crystal	symmetry	case	theory	remark	result	lab value
K2LiGaF6	Fm-3m	(111) surface	r2SCAN	-	ionisation energy 7.18 eV	-
MnGa₆	P2₁/m	-	r2SCAN	-	maximum on-site magnetic moment 2.87 Bohr magnetons; magnetization 0.00 T; absolute value of the spin polarization at EF 0.00 %; energy by which FM order is favored over the best competing order -70 meV per magnetic atom	-
Fe₃Ir₂(107)	I4/mmm	-	r2SCAN	-	surface formation energy 2.49 J/m²	-
AgInSiS4	I-4	-	HSE06	-	magnetization M 0.00 μ_B/atom	-
Sr₂LaRuO₆	R3̄	-	r2SCAN	-	heat of formation -2.62 eV per atom	-
anti-K2NiF4-type Ca₄P₂O	-	-	HSE06	-	theoretical bandgap 2.04 eV	-
Cu2ZnSiTeSe3	Cm	-	HSE06	-	theoretical bandgap 1.35 eV	-
C40 tantalum digermanide	-	-	r2SCAN	-	magnetization M 0.00 μ_B/atom	-
K6Co2O5	P42/mnm	-	r2SCAN+rVV10	-	heat of formation -1.37 eV per atom	-
Na₂Mg₃F₈	R3̄m	-	diffusion Monte Carlo on cohesion (with LDA's fixed nodes, against r2SCAN)	-	DMC correction to E_coh 0.02 eV per atom	-
Mn₅FeCo₄	P4/mmm	-	r2SCAN	-	cell volume per atom 11.9 A^3/atom	-
Ba₃Sb₂O(110)	Pbam	-	r2SCAN	-	surface formation energy 0.57 J/m²	-
lead orthovanadate (Pb₃V₂O₈)	R3̄m	(101̄1) face	r2SCAN+rVV10	perhaps lowered by a distortion	surface formation energy 0.46 J/m²	-
B19 AuCd	Pmma	(111) surface	r2SCAN	-	vacuum work function 4.50 eV	-
Cd₃BeTe₄	P4̄3m	-	r2SCAN+rVV10	-	bulk elastic modulus 46 GPa	-
SbI₃Br₂Cl₆	P1̄	-	the RPA on formation and cohesion (on r2SCAN's orbitals)	-	cohesive energy E_coh from ACFDT-RPA 1.74 eV per atom; RPA energy of formation ΔEf -0.44 eV per atom	-
La8CoNi2	C2/m	-	r2SCAN+DMFT at 600 K with a fixed double counting, paramagnetic	-	Eg (DMFT, paramagnetic) 0.0 eV; ratio of the DMFT effective mass to the band mass 1.00; Sommerfeld constant per formula unit calculated within DMFT 21.3 mJ/(mol K²); largest unscreened (instantaneous) local moment along one axis within DMFT 1.36 Bohr magnetons; largest long-lived local moment along one axis in paramagnetic DMFT 0.10 Bohr magnetons	-
Al₂CS	P3̄m1	-	r2SCAN	-	modulus of rigidity 28 GPa; E 70 GPa	-
lithium aluminum selenide (LiAlSe₂)	I4̄2d	-	HSE06	-	theoretical bandgap 3.97 eV	LiAlSe2 (Pna21): band gap 3.6 eV (powder, optical band gap)
CoBe₃(110)	I4/mmm	-	r2SCAN	-	vacuum work function 4.92 eV	-
InTeS	P21/c	-	G0W0 with the Wannier-Mott model (from r2SCAN)	estimated for the indirect exciton, with the direct one at 1.18 eV, and with the binding by the Wannier-Mott model	theoretical optical bandgap at the G0W0/BSE level 0.67 eV	-
2H-silver aluminate	-	-	AFQMC on the volume (with the RPA's size correction)	-	B0 (AFQMC) 167.3 GPa; V0 (AFQMC) 11.12 A^3/atom; relative change in cell volume on going from DFT to auxiliary-field QMC 1.0 %	volume 11.09 Å³/atom (diffraction)
ZrTaP(001)	Pnma	-	r2SCAN+rVV10	-	surface formation energy 2.47 J/m²	-
La₂SnSe	I4₁/amd	-	r2SCAN+rVV10	-	bulk elastic modulus 59 GPa	-